{"compound": "Ag8Ga7TiO16", "space_group": "R-3m", "method": "DFT-HSE06", "maximum atomic magnetic moment μ_max [μB]": 0.70, "J_s [T]": 0.03}
{"compound": "NaSr2Nb2O7", "space_group": "I4/mmm", "method": "DFT-r2SCAN", "maximum atomic magnetic moment μ_max [μB]": 0.15, "J_s [T]": 0.04, "abs(P(E_F)) [%]": 48, "E(lowest non-FM order) − E(FM) [meV per magnetic atom]": 8}
{"compound": "ThFeAl4", "space_group": "Pmma", "method": "DFT-r2SCAN", "remark": "the magnetic order is undecided", "maximum atomic magnetic moment μ_max [μB]": 0.79, "J_s [T]": 0.00, "abs(P(E_F)) [%]": 0.00, "E(lowest non-FM order) − E(FM) [meV per magnetic atom]": -3}
{"compound": "Rb3PbF6", "space_group": "P2_1/c", "method": "DFT-r2SCAN", "remark": "the magnetic order is undecided", "maximum atomic magnetic moment μ_max [μB]": 0.17, "J_s [T]": 0.00, "E(lowest non-FM order) − E(FM) [meV per magnetic atom]": 0.0}
{"compound": "MgMn3O4", "space_group": "Pm-3m", "method": "r2SCAN+U", "maximum atomic magnetic moment μ_max [μB]": 4.22, "J_s [T]": 0.00, "E(lowest non-FM order) − E(FM) [meV per magnetic atom]": -73}
{"compound": "UFe2Ge2", "space_group": "I4/mmm", "method": "DFT-r2SCAN", "maximum atomic magnetic moment μ_max [μB]": 2.78, "J_s [T]": 0.34, "abs(P(E_F)) [%]": 44, "E(lowest non-FM order) − E(FM) [meV per magnetic atom]": -29}
{"compound": "Ni2VO2(BO3)", "space_group": "P2_12_12", "method": "r2SCAN+U", "maximum atomic magnetic moment μ_max [μB]": 1.70, "J_s [T]": 0.00, "E(lowest non-FM order) − E(FM) [meV per magnetic atom]": -54}
{"compound": "olivine MgMnSiO4", "method": "r2SCAN+U", "maximum atomic magnetic moment μ_max [μB]": 4.24, "J_s [T]": 0.00, "E(lowest non-FM order) − E(FM) [meV per magnetic atom]": -14}
{"compound": "FeBi2", "space_group": "I4/mcm", "method": "DFT-r2SCAN", "maximum atomic magnetic moment μ_max [μB]": 2.98, "J_s [T]": 0.00, "abs(P(E_F)) [%]": 0.00, "E(lowest non-FM order) − E(FM) [meV per magnetic atom]": -16}
{"compound": "MnAl2", "space_group": "P4/mmm", "method": "DFT-r2SCAN", "maximum atomic magnetic moment μ_max [μB]": 2.35, "J_s [T]": 0.00, "abs(P(E_F)) [%]": 0.00, "E(lowest non-FM order) − E(FM) [meV per magnetic atom]": -41}
{"compound": "Y7CoAl24O48", "space_group": "C2", "method": "DFT-r2SCAN", "remark": "the magnetic order is undecided", "maximum atomic magnetic moment μ_max [μB]": 2.90, "J_s [T]": 0.05, "E(lowest non-FM order) − E(FM) [meV per magnetic atom]": 0.0}
{"compound": "Na2NbI6", "space_group": "P321", "method": "r2SCAN+rVV10", "maximum atomic magnetic moment μ_max [μB]": 0.79, "J_s [T]": 0.03, "E(lowest non-FM order) − E(FM) [meV per magnetic atom]": 2}
{"compound": "Li5Ni3Ti2O10", "space_group": "P-1", "method": "r2SCAN+U", "remark": "the magnetic order is undecided", "maximum atomic magnetic moment μ_max [μB]": 1.63, "J_s [T]": 0.33, "E(lowest non-FM order) − E(FM) [meV per magnetic atom]": 0.0}
{"compound": "Gd4Mg3Co2", "space_group": "P2/m", "method": "DFT-r2SCAN", "maximum atomic magnetic moment μ_max [μB]": 7.27, "J_s [T]": 1.52, "abs(P(E_F)) [%]": 0.00}
{"compound": "Y2TiN", "space_group": "Immm", "method": "DFT-r2SCAN", "maximum atomic magnetic moment μ_max [μB]": 0.50, "J_s [T]": 0.00, "abs(P(E_F)) [%]": 0.00, "E(lowest non-FM order) − E(FM) [meV per magnetic atom]": -27}
{"compound": "Sr15Cu8SnO24", "space_group": "P1", "method": "r2SCAN+U", "maximum atomic magnetic moment μ_max [μB]": 0.54, "J_s [T]": 0.00}
{"compound": "CuCrAs2S6", "space_group": "C2", "method": "r2SCAN+rVV10", "remark": "the magnetic order is undecided", "maximum atomic magnetic moment μ_max [μB]": 2.73, "J_s [T]": 0.00, "E(lowest non-FM order) − E(FM) [meV per magnetic atom]": 0.0}
{"compound": "Sr2VO3", "space_group": "P-3m1", "method": "r2SCAN+U", "maximum atomic magnetic moment μ_max [μB]": 2.27, "J_s [T]": 0.00, "E(lowest non-FM order) − E(FM) [meV per magnetic atom]": -51}
{"compound": "FeB", "space_group": "Cmcm", "method": "DFT-r2SCAN", "maximum atomic magnetic moment μ_max [μB]": 1.99, "J_s [T]": 1.39, "abs(P(E_F)) [%]": 48, "E(lowest non-FM order) − E(FM) [meV per magnetic atom]": 40, "expt.": "FeB (Pnma): ordered moment 1.1 μB (for Fe, 4 K, magnetisation), saturation moment per atom 0.56 μB (extrapolated to 0 K)"}
{"compound": "Cs2Mn3S4", "space_group": "Ibam", "method": "r2SCAN+U", "maximum atomic magnetic moment μ_max [μB]": 4.30, "J_s [T]": 0.00, "E(lowest non-FM order) − E(FM) [meV per magnetic atom]": -164}
{"compound": "Ag3F8", "space_group": "P2_1/c", "method": "DFT-r2SCAN", "remark": "the magnetic order is undecided", "maximum atomic magnetic moment μ_max [μB]": 0.54, "J_s [T]": 0.00, "E(lowest non-FM order) − E(FM) [meV per magnetic atom]": -1}
{"compound": "Mn13Ge2", "space_group": "C2/m", "method": "DFT-r2SCAN", "remark": "the magnetic order is undecided", "maximum atomic magnetic moment μ_max [μB]": 3.72, "J_s [T]": 0.00, "abs(P(E_F)) [%]": 0.00, "E(lowest non-FM order) − E(FM) [meV per magnetic atom]": -170}
{"compound": "Sc5Co2In4", "space_group": "Pbam", "method": "r2SCAN+rVV10", "maximum atomic magnetic moment μ_max [μB]": 1.01, "J_s [T]": 0.00, "abs(P(E_F)) [%]": 0.00, "E(lowest non-FM order) − E(FM) [meV per magnetic atom]": -10}
{"compound": "Ba2MnSe3", "space_group": "Pnma", "method": "r2SCAN+rVV10", "maximum atomic magnetic moment μ_max [μB]": 4.20, "J_s [T]": 0.00, "E(lowest non-FM order) − E(FM) [meV per magnetic atom]": -39}